Computed values

In the lab, CuGaSe2 (I-42d) shows a formation enthalpy of -316.6 kJ/mol. Within vdW-DF-cx, CuGaSe2 (R-3m) is found to have an enthalpy of formation of -0.16 eV atom⁻¹.
Within PET-OMat-S (machine-learned potential), Mo3Ni (Pm-3m) is found to have a G_VRH of 46.26 GPa, a modulus of elasticity (Hill average) of 129.6 GPa, an elastic constant C11 of 228.3 GPa, an elastic constant C12 of 214.0 GPa, an elastic constant C44 of 122.0 GPa and a VRH Poisson's ratio of 0.401.
YAu2 (I4/mmm) (using the ScAu2 cell parameters) was studied in WC, where its computed E_gap equals 0.00 eV.
Within MACE-MPA-0 (machine-learned potential), HfSiC2 (R3m) (uniaxial strain ε = +2% along [0001]) is found to have a cell volume per atom of 13.6 A^3/atom.
In experiments on OsS2 (Pa-3), the volume is 14.79 Å³/atom (diffraction). Within PET-OMAD-S (machine-learned potential), erlichmanite (OsS2) is found to have a cell volume per atom of 14.6 A^3/atom.
In the lab, PdTe (P63/mmc) shows a volume of 21.17 Å³/atom (diffraction). Within DFT (PBEsol), NiAs-type PdTe is found to have a cell volume per atom of 21.0 A^3/atom.
Hf2RuC (P63/mmc) was studied in MACE-MPA-0 (machine-learned potential), where its lowest q = 0 optical phonon frequency ν_opt (minus sign if imaginary) equals 35.21 1/cm.
Ta2TiC3 (Immm) was studied in PET-OMAD-S (machine-learned potential), where its enthalpy of formation equals -0.84 eV atom⁻¹.
Within DFT (PBEsol), Sr3CaZn2N4 (Amm2) (remark: doubtful) is found to have a low-frequency dielectric constant of 22.6.
TaWMoAs3 (P3m1) was studied in DFT (PBEsol), where its enthalpy of formation equals -0.26 eV atom⁻¹.
VGeSi (P4/nmm) was studied in DFT (PBE), where its density of states within about 0.2 eV of the Fermi energy equals 0.415 states/eV per atom.
Within WC, TaRe (P4/nmm) is found to have a density of states within about 0.2 eV of the Fermi energy of 0.648 states/eV per atom and a mean carrier speed at the Fermi energy of 3.923 10⁵ m/s.